[N12-SX] Ca2IrH5 (I4mm): lowest zone-centre optic mode frequency (negative when imaginary) = 159.9 1/cm
[LDA] hafnium nickel germanide HfNiGe (No. 62): ΔH_f = -0.82 eV per atom
[PBEsol] Ta-W-Mo compound TaW2Mo (No. 71), at 4 gigapascals: lowest zone-centre optic mode frequency (negative when imaginary) = 155.0 1/cm
[HISS] NiCuGe3O8 (No. 8), -1.5% equibiaxial strain in (100): average volume per atom = 9.9 A^3/atom
[rSCAN] ZnCdSSe (No. 25): theoretical energy band gap = 1.42 eV [measured: Cd0.5Zn0.5S0.5Se0.5 (wurtzite, P63mc): band gap = 2.45 eV (film, 300 K, optical transmission)]
[PET-OMat-S (machine-learned potential)] RbYS2 (P63/mmc), +2.25% biaxial strain in the (10-10) plane: lowest zone-centre optic mode frequency (negative when imaginary) = 38.27 1/cm
[SevenNet-l3i5 (machine-learned potential)] GaTaO4 (Cmmm): ΔH_f = -2.38 eV per atom
[PET-OMat-S (machine-learned potential)] tungsten vanadium silicide W2VSi6 (No. 21): bulk modulus B = 202 GPa
[PBEsol+D3] AgLaOSe (No. 129): lowest zone-centre optic mode frequency (negative when imaginary) = 62.06 1/cm
[PBEsol+DMFT] ilmenite-type NaNbO3 (R-3): largest persistent d-electron local moment in the paramagnet = 0.066 μ_B, largest equal-time local magnetic moment of any d shell = 1.363 μ_B
[HISS] Zn3Cd3S2Se4 (No. 156): theoretical direct band gap = 2.158 eV
[PET-OMat-S (machine-learned potential)] AlGa2PN2 (No. 156): ΔH_f = -0.40 eV per atom
[HSE06] H4SnNI3 (No. 146), using the H4SnNBr3 cell parameters: theoretical energy band gap = 1.17 eV
[SOGGA] LaSi3 (Pmmn): N(E) within ~0.2 eV of E_F = 0.468 states/eV per atom
[HSE06] AgMn2InTe4 (I-42m), -1.5% biaxial strain in the (001) plane (remark: without LO-TO splitting): highest phonon wavenumber at q = 0 (without LO–TO splitting) = 187 1/cm
[optB88-vdW] calcium lead telluride Ca4PbTe5 (No. 139): theoretical direct band gap = 1.354 eV
[r²SCAN+rVV10] 2H-SnS2 (P-3m1), +0.8% biaxial strain in the (10-10) plane: total energy per atom referenced to zero strain = 0.684 meV atom⁻¹, mean in-plane stress σ_∥ (positive = tensile) = 0.656 GPa
[LDA] ScCd2 (P6/mmm): C13 = 46.58 GPa, C33 = 112.6 GPa, C44 = 32.06 GPa, ν_VRH = 0.284, polycrystalline P-wave velocity = 4.285 km/s, transverse acoustic velocity v_T in polycrystalline form = 2.353 km/s
[r2SCAN] francium rubidium silver phosphide FrRb2Ag3P2 (No. 166): ε(0) = 10.9
[r2SCAN] strontium aluminum nitride SrAlN (No. 129): ΔH_f = -0.78 eV per atom
[PBEsol] cesium gold arsenide Cs2AuAs (No. 63): average volume per atom = 35.0 A^3/atom
[PBEsol] VW3CN (No. 44), -1.5% equibiaxial strain in (010) (remark: without LO-TO splitting): highest phonon wavenumber at q = 0 (without LO–TO splitting) = 797 1/cm
[HSE06+D3(BJ)] W4S3Se5 (No. 156): average volume per atom = 18.1 A^3/atom
[PET-OMat-S (machine-learned potential)] Pb4GeSe3Te2 (R3m), on the lattice of Pb4SnSe3Te2: lowest zone-centre optic mode frequency (negative when imaginary) = -68.73 1/cm
[r2SCAN] CaCuZn (Imma): intrinsic resistivity at 300 K = 16.8 micro-ohm cm
[PET-OMAD-S (machine-learned potential)] scandium indium nitride Sc2InN3 (No. 164) (remark: without LO-TO splitting): highest phonon wavenumber at q = 0 (without LO–TO splitting) = 617 1/cm
[SevenNet-l3i5 (machine-learned potential)] yttrium gallium oxide Y3GaO6 (No. 36), at 12 gigapascals (remark: without LO-TO splitting): highest phonon wavenumber at q = 0 (without LO–TO splitting) = 675 1/cm
[r2SCAN] HfScTa4 (F-43m): mass density = 12.98 g/cm³, average nearest-neighbor distance = 2.931 Å, a-axis length = 7.855 Å, average of the 16 shortest interatomic distances from the Sc site = 3.293 Å
[r²SCAN+rVV10] thallium copper silver sulfide Tl4CuAg3S4 (No. 121): mass density = 8.214 g/cm³, average nearest-neighbor distance = 2.714 Å, a-axis length = 5.807 Å, lattice parameter c = 15.98 Å, average distance from Cu to its 4 nearest neighbors = 2.469 Å, average distance from Ag to its 4 nearest neighbors = 2.647 Å
[PBEsol] titanium tantalum antimonide TiTaSb (No. 139): N(E) within ~0.2 eV of E_F = 0.624 states/eV per atom, isotropic shear modulus μ (Hill approximation) = 36.94 GPa, VRH Young's modulus = 101.8 GPa, C11 = 157.0 GPa, C12 = 145.8 GPa, C13 = 93.37 GPa
[rVV10] β-selenium(IV) oxide (No. 26), -0.8% equibiaxial strain in (001) (remark: without LO-TO splitting): highest phonon wavenumber at q = 0 (without LO–TO splitting) = 855 1/cm
[AM05] Al2PN (No. 123): N(E) within ~0.4 eV of E_F = 0.176 states/eV per atom, frequency of the highest optical mode at Γ in the computed cell = 549.6 1/cm